{"formula": "BiGe₂Sb₃Te₈", "sg": "R3m", "case": "(0001) plane strained biaxially by +0.5%", "xc": "LDA", "DOS within ~0.4 eV of E_F [states/eV per atom]": 0.412}
{"formula": "ordered W₀.₅Mo₀.₅Te₂", "sg": "P6̄m2", "xc": "LDA", "remark": "doubtful: it includes the strain energy of another functional's geometry", "ΔE_f [eV atom⁻¹]": -0.14}
{"formula": "Mo₃ReS₈", "sg": "P6̄m2", "case": "external pressure of 1.5 GPa", "xc": "r²SCAN+D3(BJ)-ATM", "theoretical bandgap [eV]": 0.00}
{"formula": "RuNiBr6", "case": "sheet", "xc": "PBEsol", "remark": "doubtful", "ionisation energy [eV]": 5.79}
{"formula": "ordered Ge₀.₅Si₂.₅C", "sg": "R3m", "case": "(0001) biaxial strain, ε_∥ = +2%, ε_⊥ = 0", "xc": "GFN1-xTB (tight binding)", "remark": "doubtful: it relaxed to a cell whose proportions differ from the given one's by over 8%", "theoretical E_g (direct) [eV]": 0.540}
{"formula": "AuLaNi₄", "sg": "P6̄m2", "xc": "r2SCAN", "DOS within ~0.2 eV of E_F [states/eV per atom]": 0.789, "electron spin polarization in an energy window around E_F [%]": -56.70, "maximum spin magnetic moment on a single atom [μB]": 0.373}
{"formula": "La2Sb", "sg": "I4/mmm", "case": "+1.6% biaxial strain in the (001) plane", "xc": "PBE", "DOS within ~0.2 eV of E_F [states/eV per atom]": 1.344, "strain energy per atom [meV atom⁻¹]": 4.885, "mean in-plane stress σ_∥ (positive = tensile) [GPa]": 1.392}
{"formula": "LiNa₂O₃V", "sg": "Pnnm", "xc": "r2SCAN", "net magnetization [Bohr magnetons per atom]": 0.00}
{"formula": "AlMnRu₂", "sg": "I4/mmm", "xc": "HSE06", "maximum spin magnetic moment on a single atom [μB]": 3.506}
{"formula": "Ag₂Nb", "sg": "P6₄22", "case": "external pressure of 4.5 GPa", "xc": "PBE", "volume [Å³/atom]": 17.4}
{"formula": "CFKO₃Sr", "sg": "P6̄m2", "case": "+1.5% axial strain in the [0001] direction", "xc": "r2SCAN", "theoretical E_g (direct) [eV]": 4.679, "experiment": "unstrained CFKO3Sr (P-6m2): optical gap = 6.36 eV (single crystal, UV transmission cut-off wavelength)"}
{"formula": "Ba4Ti2PtO10", "sg": "Cmce", "case": "+2% uniaxial strain along [010]", "xc": "PBEsol", "theoretical bandgap [eV]": 2.05}